Simulation summary

Task: estimate the PET-OMat-S (machine-learned potential) result for Rh₂Sn₃Pb (Fmm2).
Answer: atomic volume 21 Å³/atom

Q: What does CHGNet 0.3.0 (machine-learned potential) give for MnSe (P63/mmc) (remark: not the ground state; doubtful: it relaxed to a cell whose proportions differ from the given one's by over 8%)?
A: The Voigt–Reuss–Hill shear modulus is 14.45 GPa, the E_VRH is 39.85 GPa, the elastic constant C11 is 75.86 GPa, the elastic constant C12 is 46.81 GPa, the elastic constant C13 is 41.96 GPa and the elastic constant C33 is 80.12 GPa.

Q: What does PBEsol give for Ta₂MnFeIr₂Al₂ (P4̄m2)?
A: The bulk modulus B is 248 GPa.

Task: estimate the PET-OMAD-S (machine-learned potential) result for La₂AgSi₂ (C2/m).
Answer: Voigt–Reuss–Hill shear modulus 41.29 GPa, E_VRH 102.8 GPa, isotropic Poisson ratio (VRH) 0.245, longitudinal sound speed in the polycrystalline material 4.383 km/s, transverse sound velocity vt of the polycrystalline aggregate 2.547 km/s and Debye temperature from elastic constants 295.6 K

Task: estimate the r²SCAN result for Sc₄AlInSi₄ (P4/m).
Answer: reflectance at 589 nm 52.46 %, index of refraction at 589 nm 3.864, absorption index k at 589 nm 2.975, index of refraction at 193 nm 1.577 and absorption index k at 193 nm 2.442

Q: What does r²SCAN give for TaNbInC (P3̄m1)?
A: The crystal density is 10.61 g/cm³, the mean nearest-neighbor separation is 2.395 Å, the lattice constant a is 3.166 Å, the c lattice constant is 14.45 Å and the mean bond length between the Ta site and its 3 nearest neighbours is 2.183 Å.

Task: estimate the RPA@r²SCAN result for HfTiW2Si2 (Amm2).
Answer: formation energy -0.1 eV/atom

Task: estimate the HLE16 result for Sr₃In₂O₆ (I4/mmm) (+0.75% biaxial strain in the (001) plane).
Answer: directional harmonic mean hole mass ⟨1/mh*⟩⁻¹ 1.519 m_e

Q: What does PBEsol give for orthorhombic tridymite (silicon(IV) oxide) (C222₁) (-2% uniaxial strain along [100])?
A: The computed Eg (direct) is 5.621 eV.
When unstrained SiO2 (P42/mnm) is measured, the optical gap is 8.75 eV (single crystal, 290 K, optical absorption threshold).

Task: estimate the MACE-MPA-0 (machine-learned potential) result for TlHBr₂ (I4/mcm).
Answer: elastic constant C44 4.96 GPa, isotropic Poisson ratio (VRH) 0.325, longitudinal sound speed in the polycrystalline material 2.171 km/s, transverse sound velocity vt of the polycrystalline aggregate 1.105 km/s and Debye temperature from elastic constants 118.0 K

Q: What does HSE06 give for Mg₂Ta₂O₇ (C2/m)?
A: The mean bond length between the Mg site and its 6 nearest neighbours is 2.155 Å.

Task: estimate the PET-OMAD-S (machine-learned potential) result for Ag5Ga4 (I4/mmm).
Answer: Voigt–Reuss–Hill shear modulus 6.27 GPa, E_VRH 18.37 GPa, isotropic Poisson ratio (VRH) 0.465, longitudinal sound speed in the polycrystalline material 3.224 km/s, transverse sound velocity vt of the polycrystalline aggregate 0.828 km/s and Debye temperature from elastic constants 110.5 K

Task: estimate the AM05 result for Ta₂W₃Ti₂ (R3̄m).
Answer: atomic volume 16 Å³/atom

Task: estimate the HSE06 result for Ni₂B (dinickel boride) (I4/mcm) (-0.5% uniaxial strain along [001]).
Answer: DOS within ~0.2 eV of EF 0.372 states/eV per atom

Q: What does LDA give for KBrI₆ (R3̄m) (remark: doubtful: it relaxed to a cell whose proportions differ from the given one's by over 8%; without LO-TO splitting)?
A: The highest phonon wavenumber at q = 0 (without LO–TO splitting) is 196 cm^-1.

Task: estimate the r²SCAN+D3(BJ) result for Cd₃Be₂STe₄ (Cm) (+4.5% shear strain between [010] and [100]).
Answer: me* 0.17 m_e